PBEsol gives Ga$_2$AlN$_3$ (P3m1) (P3m1 order with 17% unlike pairs) a computed band gap of 2.34 eV. Experiment gives Ga2AlN3 (alloy, P63mc) a band gap of 4.09 eV (film, photoluminescence peak).

PBE predicts that In3AlAs4 (Cm) (-1.5% biaxial strain in the (001) plane) has a computed band gap of 0.00 eV.